rev-vdW-DF2 gives ordered TiS0.5Se1.5 [P-1, #2] a volume of 22.1 Å³ per atom. HSEsol predicts that Ge7Sb [R3m, #160] has a volume of 19.8 Å³ per atom. DFT-PBEsol gives ordered Mg0.2Hg0.8S0.8Se0.2 [R3m, #160] (+1.6% biaxial strain in the (0001) plane) a volume of 25.9 Å³ per atom. PBEsol+D3(BJ) predicts that KNa2Bi [Fm-3m, #225] has a volume of 27.7 Å³ per atom. PET-MAD-S 1.6+D3(BJ) (machine-learned potential) gives HgAt2 [P42/nmc, #137] a volume of 43.0 Å³ per atom. rVV10 predicts that BiAlO3 [R-3, #148] has a volume of 14.3 Å³ per atom. DFT (r2SCAN) gives ordered Sn0.25Ge0.75S0.5Se0.5 [R3m, #160] (at 6 GPa) a volume of 20.6 Å³ per atom. DFT-PBEsol gives ordered Ba0.25Ca0.75O [Cmmm, #65] a volume of 15.4 Å³ per atom. hybrid DFT (HSE06) predicts that Pt3Cu2 [R-3m] (at 8 GPa) has a volume of 13.6 Å³ per atom. hybrid DFT (HSE06) gives ordered In0.2Al0.4Ga0.4P0.2As0.8 [Cm, #8] a volume of 23.4 Å³ per atom. PET-MAD-S 1.6+D3(BJ) (machine-learned potential) gives CdAt2 [R-3m, #166] a volume of 37.5 Å³ per atom. When unstrained CdTe (F-43m) is measured, the volume is 34.01 Å³/atom (diffraction). DFT (r2SCAN) predicts that hexagonal cadmium telluride (+3% biaxial strain in the (11-20) plane) has a volume of 36.4 Å³ per atom.